Simulation summary

| compound | symmetry | system | expt. | method | remark | result |
|---|---|---|---|---|---|---|
| barium monoferrite (BaFe2S4) | I4/m | neutral Fe interstitial, 28-atom cell | - | PBEsol+U | - | total magnetization of the cell 2.006 μB; maximum local spin moment 3.530 μB |
| (100) tetragonal As2BaCuNi surface | I-4m2 | film thickness 6.3 Å | - | PBE | - | density of states N(E) averaged over approximately E_F ± 0.2 eV 0.844 states/eV per atom |
| rhombohedral Y2O3 (yttrium(III) oxide) | R-3c | (0001) surface plane, film thickness 7.5 Å | - | PBEsol | - | ionization potential 4.24 eV |
| HfSeTe | P3m1 | - | - | PBE+D3(BJ) | - | lattice parameter a 3.792 Å; c 6.363 Å; density 8.069 g/cm³; average nearest-neighbor distance ⟨d_NN⟩ 2.734 Å; average interlayer distance d 6.363 Å |
| monoclinic LaO8Ta2Y | C2 | neutral vacant oxygen site (site 1 of 4), 24-site supercell | - | PBEsol | - | mean radial displacement of the defect's first coordination shell (positive outward) 0.028 Å; greatest distance moved by any host atom 0.168 Å |
| tetragonal BNbO4 | I41/amd | neutral vacant boron site, 36-atom supercell, referenced to the pure elements | - | PBEsol | doubtful: it includes the strain energy of another functional's geometry | energy of formation 11.07 eV |
| RuNiAl3 | I4mm | (100) surface, 6.1 Å film | - | r²SCAN | - | density of states N(E) averaged over approximately E_F ± 0.2 eV 0.459 states/eV per atom |
| hexagonal Ge2Mn3Pd3Si | P-62m | - | - | r²SCAN | - | density of states N(E) averaged over approximately E_F ± 0.4 eV 0.402 states/eV per atom; spin polarization ratio near the Fermi energy -20.13 %; maximum local spin moment 3.865 μB |
| ilmenite sodium niobium oxide | - | - | NaNbO3 (Pbcm): smallest direct gap = 4.45 eV (295 K, spectroscopic ellipsometry) | HSE06@PBE | - | theoretical E_g (direct) 6.133 eV |
| (001) α-moly disilicide surface | I4/mmm | film thickness 11.8 Å | - | PBE | - | specific surface energy 2.32 J/m^2 |
| hexagonal HgS3Zn2 | P63mc | neutral vacant zinc site (site 1 of 2), 36-site supercell | - | PBE | - | mean radial displacement of the defect's first coordination shell (positive outward) 0.023 Å; greatest distance moved by any host atom 0.123 Å |
| Pb4SO3 | - | sheet | - | SCAN | doubtful: it includes the strain energy of another functional's geometry | enthalpy of formation -0.86 eV per atom |
| LaYO3 | P-3m1 | (11-20) surface, 3.8 Å film | - | PBE | - | ionization potential 4.22 eV |
| vacancy-ordered double perovskite cesium hexachlorostannate(IV) | - | indium incorporated on the tin sublattice, 1 of 4 replaced | - | PBE | - | lattice parameter a 10.70 Å; average distance from the dopant site to its 6 nearest neighbors 2.545 Å; per-atom volume change ΔV/V_0 -0.318 % |
| tetragonal HfZrO4 (hafnium zirconate) | P-4m2 | neutral vacant hafnium site, 24-site supercell | - | HSE06@PBE | - | theoretical max. energy gap near E_F 3.210 eV; theoretical energy of the lowest unoccupied state relative to the highest occupied state 1.569 eV; total magnetization of the cell 4 μB; maximum local spin moment 0.418 μB |
| (110) antifluorite dirubidium selenide surface | - | film thickness 11.5 Å | - | PBE | - | ionization potential 3.34 eV |
| cubic PtSiV | F-43m | - | - | LDA | - | density of states N(E) averaged over approximately E_F ± 0.4 eV 0.893 states/eV per atom |
| CsKBr2 | R-3m | (11-20) surface, 5.0 Å film | - | WC | doubtful: it includes the strain energy of another functional's geometry | specific surface energy 0.15 J/m^2 |
| MoGeSi | Pnma | neutral H interstitial, 24-atom cell | - | PBEsol | - | greatest distance moved by any host atom 0.191 Å |
| In3GaSe4 | Cm | sheet, 1 layer | - | r²SCAN+D3(BJ) | doubtful | ionization potential 6.18 eV |
| Bi2Sb2Se3Te3 | Cm | sheet, 3 layers | - | vdW-DF-C09 | doubtful | ionization potential 5.56 eV |
| (10-10) trigonal CoNi2Si6 surface | P-3m1 | film thickness 6.6 Å | - | PBE | doubtful | density of states N(E) averaged over approximately E_F ± 0.2 eV 0.529 states/eV per atom |
| L10 CoPt | P4/mmm | (110) surface, 9.5 Å film | - | PBE | - | electron work function 5.07 eV |
| rhombohedral GaInO3 | R32 | molybdenum incorporated on the indium sublattice, 1 of 8 replaced | - | PBEsol | doubtful: it includes the strain energy of another functional's geometry | substitution energy 0.71 eV |